Simulation summary

Task: estimate the PBE result for trigonal HgSiN₂ (No. 156).
Answer: lattice parameter a 3.134 Å, c-axis length 5.958 Å, mass density 8.410 g cm⁻³, ⟨d_NN⟩ 1.863 Å, min. Si–1NN distance 1.639 Å and maximum first-shell Si–neighbour separation r_max 1.639 Å

Q: What does PBE give for O3-sodium nickel dioxide (No. 166) (at 5 GPa)?
A: The lattice parameter a is 2.961 Å, the c-axis length is 15.43 Å, the mass density is 4.834 g cm⁻³ and the ⟨d_NN⟩ is 2.065 Å.
As measured, NaNiO2 (CsCl2I type, R-3m) at ambient pressure has a = 2.96 Å (high-temperature form, stable above 220 C). As measured, NaNiO2 (monoclinic low-temperature form, C2/m) at ambient pressure has a density of 4.72 g/cm³.

Q: What does r2SCAN give for orthorhombic Sn₂ScKO₆ (No. 38) (at 16 GPa)?
A: The lattice parameter a is 7.856 Å, the lattice constant b is 5.479 Å, the c-axis length is 5.631 Å, the mass density is 5.721 g cm⁻³, the ⟨d_NN⟩ is 2.048 Å and the min. Sc–1NN distance is 2.046 Å.

Q: What does PBE give for zincblende Sn₀.₅Ge₀.₅ (at 3 GPa)?
A: The lattice parameter a is 6.098 Å, the mass density is 5.606 g cm⁻³, the ⟨d_NN⟩ is 2.640 Å, the min. Ge–1NN distance is 2.640 Å, the maximum first-shell Ge–neighbour separation r_max is 2.640 Å and the ΔV/V_0 is -5.631 %.

Task: estimate the PBE result for monoclinic Ti₂N₂O (No. 9) (-3.6% (001) biaxial strain).
Answer: lattice parameter a 8.462 Å, lattice constant b 4.980 Å, c-axis length 5.634 Å, mass density 4.548 g cm⁻³, ⟨d_NN⟩ 1.864 Å and min. N–1NN distance 1.836 Å

Task: estimate the PBE result for MnP-type nickel monogermanide.
Answer: lattice parameter a 5.401 Å, lattice constant b 3.479 Å, c-axis length 5.849 Å, mass density 7.938 g cm⁻³, ⟨d_NN⟩ 2.355 Å and min. Ni–1NN distance 2.355 Å
Experiment gives NiGe (Pnma) a = 5.4, b = 3.45, c = 5.85 Å (powder, X-ray diffraction, on the paper's own axes).

Task: estimate the r2SCAN result for trigonal MoWNb (No. 156).
Answer: lattice parameter a 4.526 Å, c-axis length 2.776 Å, mass density 12.56 g cm⁻³, ⟨d_NN⟩ 2.764 Å, min. Mo–1NN distance 2.762 Å and maximum first-shell Mo–neighbour separation r_max 2.776 Å

Q: What does PBE give for trigonal caesium antimony bromide (uniaxial strain ε = +2% along [11̄00])?
A: The lattice parameter a is 8.262 Å, the c-axis length is 9.902 Å, the mass density is 3.912 g cm⁻³, the ⟨d_NN⟩ is 3.040 Å, the maximum first-shell Cs–neighbour separation r_max is 4.196 Å and the average lateral strain is -0.523 %.
Measurements on unstrained Cs3Sb2Br9 (P-3m1) find a = 7.93, c = 9.716 Å (diffraction).